Calculated properties

crystal & symmetry & case & experiment & theory & remark & result \\
\hline
magnesium germanium nitride & P2$_{1}$/c, #14 & - & - & GGA-PBE & - & cell volume per atom 12.8 Å3/atom \\
MgNiH2 & P4/mmm & +2% biaxial strain in the (001) plane & - & GGA-PBE & doubtful & ΔE vs. the undeformed cell 4.845 meV/atom \\
Ru2PtAgAl4 & R-3m & - & - & GGA-PBE & - & ΔE$_{f}$ -0.57 eV atom⁻¹ \\
Ag$_{3}$CuNi$_{2}$Sn$_{2}$ & Amm2, #38 & - & - & WC & doubtful & density of states within about 0.2 eV of the Fermi energy 0.450 states/eV per atom \\
Ge$_{2}$SSe & Pmn2$_{1}$, #31 & - & - & r²SCAN+rVV10 & - & hole effective mass m$_{h}$* harmonically averaged over directions 0.355 m_e \\
cadmium iodide & - & two-dimensional crystal & - & vdW-DF-C09 & - & lowest zone-centre optic mode frequency (negative when imaginary) 24.69 cm^-1 \\
Ti3Ag & Pm-3m & +1% biaxial strain in the (001) plane & unstrained Ti3Ag (P4/mmm): volume = 17.31 Å³/atom (diffraction) & GGA-PBE & - & cell volume per atom 17.3 Å3/atom \\
Sc$_{3}$InN$_{4}$ & C2/c, #15 & - & - & PW91 & doubtful: it includes the strain energy of another functional's geometry & configurational energy relative to the ordered C2/m structure containing 42% unlike pairs -0.517 meV/atom \\
Ba$_{2}$SrTi$_{3}$O$_{9}$ & P-3m1, #164 & - & - & SevenNet-l3i5 (machine-learned potential) & - & bulk modulus 163 GPa \\
lithium indium oxide & I4$_{1}$/amd, #141 & - & - & GGA-PBEsol & without LO-TO splitting & highest optical phonon frequency at Γ 540 cm^-1 \\
SiGe & Pm, #6 & - & - & r²SCAN & - & calculated min. direct gap 0.638 eV \\
ScYN$_{2}$ & I4$_{1}$/amd, #141 & - & - & GGA-PBEsol & - & ΔE$_{f}$ -1.93 eV atom⁻¹ \\
Sr2RuTaO6 & P4/mmm & - & - & HSE & - & calculated band gap 0.00 eV \\
TiSiO4 & R3m & - & - & PBE+U & - & cell volume per atom 20.9 Å3/atom \\
SrCaBi & I4/mmm, #139 & - & - & GGA-PBE & - & stiffness matrix element C44 16.63 GPa; ν$_{VRH}$ 0.206; polycrystalline longitudinal elastic wave velocity v$_{l}$ 3.188 km/s; v$_{t}$ (polycrystal) 1.940 km/s; Debye temperature Θ$_{D}$ from the average sound velocity 190.9 K \\
YAlBN3 & P3m1 & - & - & PET-OMAD-S (machine-learned potential) & - & ΔE$_{f}$ -0.80 eV atom⁻¹ \\
Ga$_{3}$Al$_{2}$P$_{2}$Sb$_{3}$ & Imm2, #44 & - & - & r²SCAN & doubtful: it includes the strain energy of another functional's geometry & ΔE$_{f}$ -0.32 eV atom⁻¹ \\
MgCdZn$_{2}$O$_{4}$ & P3m1, #156 & - & - & MACE-MPA-0 (machine-learned potential) & - & bulk modulus 109 GPa \\
Pb$_{2}$Ge$_{2}$Se$_{3}$Te & Pm, #6 & - & - & rev-vdW-DF2 & doubtful: the gap is so narrow that the bands may be inverted & hole effective mass m$_{h}$* harmonically averaged over directions 0.254 m_e \\
CSi3O8 & C2 & - & - & SevenNet-l3i5+D3(BJ) (machine-learned potential) & - & lowest zone-centre optic mode frequency (negative when imaginary) 73.36 cm^-1 \\
MgZn$_{5}$O$_{6}$ & P3m1, #156 & +1% biaxial strain in the (0001) plane & - & GGA-PBEsol & - & hole effective mass m$_{h}$* harmonically averaged over directions 0.573 m_e; ΔE vs. the undeformed cell 1.466 meV/atom; mean biaxial stress (tension positive) 2.106 GPa \\
RbAlSiO4 & P63 & on the lattice of KAlSiO4 & - & r²SCAN & - & hole effective mass m$_{h}$* harmonically averaged over directions 1.997 m_e \\
BiSbSeTe$_{2}$ & C2/m, #12 & -3% biaxial strain in the (100) plane & - & PBE+D3(BJ) & - & cell volume per atom 29.8 Å3/atom \\
Zr3O & R-3c & +1% uniaxial strain along [0001] & unstrained Zr3O (R-3c): volume = 17.83 Å³/atom (diffraction) & GGA-PBE & - & cell volume per atom 18.1 Å3/atom \\